* Cd2Si3Se8 [P-4]: r2SCAN formation energy -0.6 eV per atom
* (110) rock-salt SnSe surface [Fm-3m]: r2SCAN+rVV10 γ_surf 0.4 J/m2
* Ga2Cd3Te2O12 [I41/acd]: r2SCAN shear elastic modulus 46 GPa, E-modulus 120 GPa
* BiAsS3 [Pnma]: r2SCAN+rVV10 total magnetic moment per atom 0.0 Bohr magnetons per atom
* Pt4Cs2Ge3Si [Cmcm]: RPBE (remark: on (010)) areal double-layer capacitance Cdl from DFT-RPBE 11.1 μF/cm², DFT-RPBE potential of zero charge (pzc) -2.62 V
* Hg2Co2TiHf2 [I4/mmm]: r2SCAN bulk modulus K 114 GPa
* (0001) Ac3Ge2C12 surface [P-3m1]: r2SCAN+D4 γ_surf 0.2 J/m2
* AlCaSr2O4F [P4/mbm]: an estimate of Ce³⁺'s light (PBEsol ΔSCF and a learned potential's force constants) estimated Stokes shift of the Ce³⁺ emission 0.21 eV, est. emission FWHM per band (Ce³⁺ doublet, 300 K) 188 meV
* Sc4RbB6O2 [R-3m]: r2SCAN+rVV10 total magnetic moment per atom 0.0 Bohr magnetons per atom
* Chevrel-phase Mo6TmS8: r2SCAN mass per unit volume 6.16 g/cm³, E_compound − E_competing phases -15 meV atom⁻¹, DOS at the Fermi level 0.37 per eV per atom
* Mg3Co2Ga7 [C2/c]: r2SCAN bulk modulus K 84 GPa
* GeAs2 [Pbam]: r2SCAN formation energy -0.1 eV per atom
* Ca2Cd2ZrSi3O12 [I41/acd]: r2SCAN formation energy -2.8 eV per atom
* (10-10) Bi8Pd7 surface [P-3m1], slab: large: r2SCAN DFT-r2SCAN adsorption energy of atomic hydrogen -0.05 eV, E_ads of CO (r2SCAN) -0.90 eV, E_ads(H) − E_ads(CO) (r²SCAN) 0.85 eV
* HfPtGa [P-62c]: r2SCAN bulk modulus K 179 GPa
* BiRh2Sb [P21/m]: r2SCAN+D4 V/N 20 Å^3/atom